Na4Mn2O5 (Fddd): calculated and measured properties

### Volume
| source | value | notes |
|---|---|---|
| r2SCAN+U | 11.94 Å³/atom | calculated |
| PBE+U | 12.6 Å³/atom | calculated |
| r²SCAN | 11.79 Å³/atom | calculated |
| measured | 12.05 Å³/atom | diffraction |